Task: estimate the PBE result for a (10-10) slab of MnZnTe2 (P-3m1) (t_film = 14.2 Å).
Answer: calculated band gap 0.00 eV
When bulk MnZnTe2 (alloy, F-43m) is measured, the optical gap is 2.0 eV (UV-vis-NIR absorption edge).

Q: What does HSE06@PBE give for YSi2TaO8 (I-4m2)?
A: The calculated band gap is 5.32 eV.

Q: What does PBEsol give for cubic BaTiO3 (Pm-3m)?
A: The calculated band gap is 1.71 eV.
In the lab, BaTiO3 (Pm-3m) shows a band gap of 3.41 eV (thermal gap from high-temperature equilibrium conductivity (above 600 C), conductivity minimum vs PO2).

Task: estimate the PBEsol result for the (001) surface of C (Ia-3) (6.7 Å film, hydrogen-capped).
Answer: calculated band gap 2.58 eV
Experimentally, bulk C (diamond, Fd-3m) has a band gap of 5.5 eV.

Q: What does PBEsol give for In3PSbAs (Pmm2)?
A: The calculated band gap is 0.00 eV.

Task: estimate the PBE+D3 result for Zn4Te2SSe (Amm2).
Answer: calculated band gap 0.95 eV

Task: estimate the LDA result for AgAl4 (C2/m).
Answer: calculated band gap 0.00 eV

Task: estimate the PBE result for a (11-20) slab of TiSiC2 (P6_3mc) (t_film = 8.0 Å).
Answer: calculated band gap 0.91 eV

Q: What does r2SCAN+D3(BJ) give for a sheet of BiSbSe2Te (R3m) (1 monolayer)?
A: The calculated band gap is 1.20 eV.
Measurements on bulk BiSbSe2Te (tetradymite solid solution, R-3m) find a band gap of 0.3 eV (77 K, scanning tunneling spectroscopy).

Task: estimate the HSEsol result for a (11-20) slab of rhombohedral Al4C3 (R-3m) (t_film = 8.3 Å).
Answer: calculated band gap 1.66 eV
As measured, bulk Al4C3 (R-3m) has a band gap of 2.3 eV (single crystal, optical absorption).

Task: estimate the HSE06@PBE result for a (001) slab of SnS2 (Fd-3m) (t_film = 5.3 Å).
Answer: calculated band gap 2.22 eV
When bulk SnS2 (berndtite, P-3m1) is measured, the band gap is 2.1 eV.

Q: What does HSE06@PBE give for a (010) slab of Ta2O5 (Pmmn) (t_film = 6.5 Å)?
A: The calculated band gap is 3.82 eV.
In experiments on bulk Ta2O5 (phase not stated), the band gap is 4.1 eV (approximate value).

Q: What does GLLB-SC give for a (0001) film of MgSnO3 (about 10 Å thick)?
A: The calculated band gap is 5.76 eV.

Task: estimate the revPBE result for a (110) slab of TiO2(B) (C2/m) (t_film = 10.7 Å).
Answer: calculated band gap 2.72 eV
In experiments on TiO2 (TiO2 (B), C2/m), the band gap is 3.0 eV (n-type).

Q: What does HSE06@PBE give for a sheet of CdI2-type SnSe2 (number of layers: 4)?
A: The calculated band gap is 1.30 eV.
Experiment gives bulk SnSe2 (P-3m1) a band gap of 1.0 eV.

Task: estimate the r2SCAN+D3(BJ) result for a (100) slab of Cd3SSe2 (I-4m2) (t_film = 8.6 Å).
Answer: calculated band gap 1.83 eV